Calculations on trigonal Al12C12HfZr2 (P-31m) with r²SCAN yield a bulk elastic modulus of 186 GPa.
Calculations on trigonal AlLaO6Te (P-31c) with r2SCAN+rVV10 yield a volume per atom of 12.8 Å³ per atom.
Calculations on hexagonal AuLaSb (P63/mmc) with r²SCAN yield a magnetization M of 0.00 Bohr magnetons per atom.
With r²SCAN, we obtain for CaAsOF5 (P1) a volumetric mass density of 3.46 g cm⁻³, an energy relative to the most stable decomposition products of 78 meV/atom and a crystal binding energy relative to isolated atoms of 4.30 eV per atom.
With r²SCAN, we obtain for tetragonal O6RuTl2 (P42/mnm) a volume per atom of 13.2 Å³ per atom.
Calculations on a (121) slab of orthorhombic BeIr2O4 (Pnma) with r²SCAN yield a workfunction of 5.41 eV.
Calculations on rhombohedral Ag8ReSb7Te16 (R-3m) with DFT-LDA yield a volume per atom of 25.6 Å³ per atom.
Calculations on Na2La2Th5 (P-3m1) with r2SCAN+rVV10 yield a rigidity modulus of 15 GPa and a Young's modulus of 39 GPa.
Calculations on NbMoS3 (P6322) with r²SCAN yield a magnetization M of 0.00 Bohr magnetons per atom.
Calculations on monoclinic As3LiO8 (C2/c) with r2SCAN+rVV10 yield a rigidity modulus of 113 GPa and a Young's modulus of 282 GPa.
With r²SCAN, we obtain for a (01-18) slab of rhombohedral N2Ta2Ti (R-3m) a workfunction of 3.24 eV.
With r2SCAN+rVV10, we obtain for BaTa18Mo16As4 (P4/mmm) a volumetric mass density of 12.57 g cm⁻³ and a total density of states (TDOS) at E_F of 0.47 per eV per atom.
With r²SCAN, we obtain for r-Al2Ti a volume per atom of 15.7 Å³ per atom. In the lab, Al2Ti (Cmmm) shows a volume of 16.09 Å³/atom (diffraction).
Calculations on orthorhombic B5O10TlZn (Ibam) with HSE yield a theoretical band gap of 3.89 eV.
Calculations on orthorhombic AlMg2N3Sr (Pbca) with r²SCAN yield a volumetric mass density of 3.70 g cm⁻³ and a crystal binding energy relative to isolated atoms of 4.39 eV per atom.
Calculations on half-Heusler CoGeNb with r²SCAN yield a magnetization M of 0.00 Bohr magnetons per atom.
With r²SCAN, we obtain for Cs2Ba3W3Re2O20 (I41/a) a magnetization M of 0.00 Bohr magnetons per atom.
With the study of a defect (r2SCAN+rVV10, along one configuration coordinate), we obtain for palladium incorporated on the silver sublattice (PdAg) in orthorhombic AgS2Sb (Pnma) a width of the acceptor-related luminescence band at room temperature of 0.28 eV and a Huang-Rhys factor of the defect of 10.6.
With r2SCAN+rVV10, we obtain for monoclinic Sb8Te (C2/m) a formation enthalpy of 0.00 eV per atom.
Calculations on monoclinic Ge2In2O7 with r²SCAN yield a magnetization M of 0.00 Bohr magnetons per atom.
Calculations on trigonal HfNSc3 (P-3m1) with r²SCAN yield a rigidity modulus of 48 GPa and a Young's modulus of 122 GPa.
Calculations on monoclinic K4Sb6Te6Ti9 (Pm) with r2SCAN+rVV10 (remark: the magnetic order is undecided) yield a max. atomic moment of 1.25 μB, a μ_0M of 0.01 T and a magnitude of the spin polarization at the Fermi level of 4 %.
Calculations on trigonal CaCdO12Pb2Te2 (P-3) with r2SCAN+rVV10 yield a bulk elastic modulus of 111 GPa.
With r²SCAN, we obtain for rhombohedral As4PdTe8Ti8 (R-3m) a rigidity modulus of 34 GPa and a Young's modulus of 87 GPa.
With r²SCAN, we obtain for RhSn4 (I41/acd) a bulk elastic modulus of 74 GPa.
With r²SCAN, we obtain for a (110) slab of tetragonal ordered TiGa0.5Al0.5 (P4/mmm) a workfunction of 4.11 eV.
Calculations on interstitial H in SrLaGaO4 (Cmcm) with the study of a defect (r2SCAN, against HSE06's band edges) yield a defect formation energy at mid-gap under the most favorable growth conditions of 0.63 eV.
Calculations on La4Si4O13 (P21) with r²SCAN yield a volume per atom of 14.6 Å³ per atom.
Calculations on trigonal BrFGa2La5Ni2PtSi3 (P3m1) with r2SCAN+rVV10 (remark: the magnetic order is undecided) yield a max. atomic moment of 0.08 μB, a μ_0M of 0.01 T and a ferromagnetic stabilization energy relative to the lowest competing magnetic order of 1 meV per magnetic atom.
With RPBE, we obtain for the (0001) surface of CoNi2 (P-3m1) (slab: large) a ΔE_ads(H2O) at the RPBE level of -0.06 eV, a ΔE_ads(NH3) at the RPBE level of -0.32 eV and an E_ads(H2O) − E_ads(NH3) (RPBE) of 0.26 eV.
Calculations on rhombohedral AsMgTl (R-3m) with HSE yield a theoretical band gap of 0.00 eV.
With DD-r2SCANH with spin-orbit coupling, we obtain for MgHgSn2P4 (I-4) a minimum direct energy gap less the fundamental gap with the dielectric-dependent hybrid DD-r²SCANH of 0.00 eV.